Computed values

[rVV10] Ti4Se5S3 (No. 6): electronic DOS in a window of about ±0.4 eV centered on the Fermi energy = 0.338 states/eV per atom
[PBEsol+SOC] Mn2CoCd (F-43m) (remark: not the ground state): electronic DOS in a window of about ±0.2 eV centered on the Fermi energy = 0.985 states/eV per atom, maximum spin magnetic moment on a single atom = 3.252 μ_B, largest orbital moment magnitude on any atom = 0.063 μ_B
[SevenNet-l3i5+D3(BJ) (machine-learned potential)] magnesium tin oxide Mg2SnO4 (No. 164): average volume per atom = 12.1 Å³ per atom
[HSE] Ca3SbBrCl2 (No. 123): D_calc = 2.981 g/cm^3, mean nearest-neighbour (NN) spacing = 2.985 Å, lattice parameter along the a axis = 6.063 Å, c = 5.954 Å, Sb-site bond length averaged over the 6 nearest neighbours = 3.013 Å
[GGA-PBEsol] Fe2CoPt (I4/mmm): enthalpy of formation = -0.07 eV/atom
[r²SCAN] Sc3IrZn2 intermetallic (No. 139), I4/mmm-ordered, unlike-pair fraction 56%: computed electronic band gap = 0.00 eV
[r²SCAN] InAl5P2As4 (P3m1): onset energy of strong light absorption (abs. coeff. 10/μm) = 2.981 eV, optical reflectivity at a wavelength of 589 nm = 28.36 %, refractive index at 589 nm = 3.277, imaginary refractive index (589 nm) = 0.070, refractive index at 193 nm = 1.500, imaginary refractive index (193 nm) = 2.813
[r²SCAN] cadmium zinc telluride Cd3Zn5Te8 (No. 160): conduction-band effective mass = 0.10 m0
[r²SCAN] sodium manganese arsenide NaMnAs (No. 129), P = 4.5 GPa (remark: doubtful: it relaxed to a cell whose proportions differ from the given one's by over 8%): net spin moment = 1.41 μB per atom
[rVV10] C7Br5N (No. 7): average volume per atom = 20.1 Å³ per atom
[HSE] platinum mercury fluoride PtHgF6 (No. 148): computed electronic band gap = 3.67 eV
[PET-OMAD-S (machine-learned potential)] Ga4Al3InAs6Sb2 (No. 8): average volume per atom = 24.9 Å³ per atom
[HSE] silver gallium sulfide AgGaS2 (No. 166), at the lattice parameters of AgInS2: computed electronic band gap = 0.74 eV; vs observed: unstrained AgGaS2 (chalcopyrite, I-42d): band gap = 2.55 eV
[DFT-LDA] C10H4Cl2N2S (No. 2), P = 1.5 GPa (remark: doubtful): direction-averaged hole mass mh (harmonic mean) = 1.434 m0
[r2SCAN+SOC] cesium titanium tungsten nitride Cs2TiWN4 (No. 82): enthalpy of formation = -1.00 eV/atom
[HSE06@PBE] orthorhombic LaLuO3, biaxially strained by -2.4% in the (100) plane (remark: doubtful: a single step from semilocal orbitals may not be sound here): computed lowest direct bandgap = 7.478 eV; vs observed: LaLuO3 (Pnma): optical gap = 5.6 eV (at an unstated temperature, on a single crystal)
[HSE] Na2MgIBr3 (Immm), at 1.5 GPa: computed electronic band gap = 4.23 eV
[GGA-PBEsol] MnRuIr4 (P2/m): computed electronic band gap = 0.00 eV
[r²SCAN] scandium titanium oxide Sc2Ti2O7 (No. 227): average volume per atom = 10.8 Å³ per atom
[HSE] N-Nb2O5, ε_biax = -3.6% in the (001) plane, all other strains zero: computed lowest direct bandgap = 3.729 eV, total energy per atom referenced to zero strain = 49.78 meV/atom, average in-plane stress (σxx + σyy)/2 (tensile > 0) = -15.47 GPa; vs observed: unstrained Nb2O5 (orthorhombic, Pbam): band gap = 3.5 eV
[GGA-PBEsol] Pd3Cu3Au2 intermetallic (No. 65), biaxially strained by +2% in the (001) plane: electronic DOS in a window of about ±0.2 eV centered on the Fermi energy = 0.455 states/eV per atom, total energy per atom referenced to zero strain = 4.764 meV/atom, average in-plane stress (σxx + σyy)/2 (tensile > 0) = 2.396 GPa
[HSE06+BSE] C6F4I2 (No. 14): binding energy of the first direct exciton = 1.428 eV, spectral position of the lowest-energy bright exciton = 3.130 eV
[r²SCAN] Nb8Au intermetallic (No. 139): average volume per atom = 17.9 Å³ per atom
[HSE] Cu3FePdNi3 intermetallic (No. 99) (remark: doubtful: the cell isn't fully relaxed): electronic DOS in a window of about ±0.2 eV centered on the Fermi energy = 0.308 states/eV per atom, spin polarisation near the Fermi level = -26.46 %, maximum spin magnetic moment on a single atom = 3.579 μ_B
[HSE12s] zinc germanide Zn2Ge3 (No. 12): average volume per atom = 18.0 Å³ per atom
[GGA-PBEsol] ruthenium silicide RuSi2 (No. 123): electronic DOS in a window of about ±0.2 eV centered on the Fermi energy = 0.272 states/eV per atom, Fermi velocity averaged over the Fermi surface = 4.151 10⁵ m/s, G_VRH = 100.9 GPa, Young's modulus (Voigt–Reuss–Hill average) = 256.9 GPa, elastic modulus C11 = 345.6 GPa, elastic modulus C12 = 76.69 GPa
[GGA-PBEsol] magnesium zinc gallium oxide MgZnGa4O8 (No. 38), at the lattice parameters of MgZnAl4O8: onset energy of strong light absorption (abs. coeff. 10/μm) = 4.804 eV, optical reflectivity at a wavelength of 589 nm = 12.38 %, refractive index at 589 nm = 2.086, imaginary refractive index (589 nm) = 0.000, refractive index at 193 nm = 2.440, imaginary refractive index (193 nm) = 0.376; vs observed: unstrained Zn0.5Mg0.5Ga2O4 (alloy, spinel, Fd-3m): refractive index = 2.013 (single crystal, at 300 nm, ellipsometry)
[PET-OMat-S (machine-learned potential)] BaSi2 (P4332), at 3 GPa: average volume per atom = 24.5 Å³ per atom; vs observed: BaSi2 (P-3m1) at ambient pressure: volume = 25.20 Å³/atom (diffraction)
[PET-OMat-S+D3(BJ) (machine-learned potential)] gallium oxide Ga2O3 (No. 62), under uniaxial strain of +2.25% in the [100] direction: total energy per atom referenced to zero strain = 4.595 meV/atom, σ (uniaxial, tension positive) = 5.526 GPa
[HSE] Mn4Pt2CuAg intermetallic (No. 21): net spin moment = 0.03 μB per atom
[r2SCANh] Cd3PbS3Se (No. 38): computed lowest direct bandgap = 2.491 eV, median of the optical transition energies = 6.021 eV
[DFT-LDA] Pt2Pb5 intermetallic (No. 166): average volume per atom = 25.7 Å³ per atom